Within r2SCAN+rVV10, KSrSb (Pnma) is found to have a mean atomic volume of 39.2 A^3/atom.

cotunnite-type CaH<sub>2</sub> (Pnma) was studied in r2SCAN+rVV10, where its mean atomic volume equals 11.7 A^3/atom. In the lab, it shows a volume of 11.98 Å³/atom (diffraction).